## hexagonal TeZn (P6₃mc, no. 186)
DD-RSH-CAM results
calculated lowest direct bandgap: 2.457 eV
measured: TeZn (P63mc): band gap = 2.3 eV (nanostructure, micro-photoluminescence of single nanowires at room temperature)

## AlCoSi (P2₁/m, no. 11)
HSE06 results
bulk modulus B_0: 159 GPa

## Br₆PRb (C2/m, no. 12), +1.5% (001) biaxial strain
PBEsol results
lowest optical phonon frequency at Γ (imaginary shown as negative): 25.99 cm⁻¹

## HfSe₇TeW₃ (P3m1, no. 156)
r²SCAN+SOC results
DOS within ~0.4 eV of E_F: 0.141 states/eV per atom

## Se₃Si₂ (R3̄m, no. 166)
SCAN results
remark: doubtful: it includes the strain energy of another functional's geometry
formation energy from the elements: -0.17 eV per atom

## Ge₂Sn (I4₁/amd, no. 141)
vdW-DF-C09 results
remark: doubtful: it includes the strain energy of another functional's geometry
formation energy from the elements: 0.04 eV per atom

## ordered ZnSe₀.₂₅Te₀.₇₅ (Pmm2, no. 25)
N12 results
formation energy from the elements: -0.45 eV per atom

## CuPd₂Sn (Fm3̄m, no. 225)
HISS+SOC results
DOS within ~0.2 eV of E_F: 0.286 states/eV per atom
average v_F: 12.23 10⁵ m/s

## NiO₆Zn₅ (C2/m, no. 12), [100]–[010] shear strain: +4.5%
PBEsol+SOC results
maximum local spin moment: 1.506 μ_B
maximum magnitude of the site-projected orbital moment: 0.141 μ_B

## NSbTe (P2₁/c, no. 14)
rVV10 results
average volume per atom: 34.5 Å^3/atom

## CuC2N3 (Cmcm), -1% biaxial strain in the (010) plane
r²SCAN+D3(BJ) results
remark: doubtful: it relaxed to a cell whose proportions differ from the given one's by over 8%
lowest optical phonon frequency at Γ (imaginary shown as negative): 11.57 cm⁻¹

## AgInSnTe₄ (I4̄, no. 82)
PET-OMat-S (machine-learned potential) results
G_VRH: 12.14 GPa
VRH Young's modulus: 30.47 GPa
second-order elastic constant C11: 28.74 GPa
second-order elastic constant C12: 14.47 GPa
second-order elastic constant C13: 16.44 GPa
second-order elastic constant C33: 36.19 GPa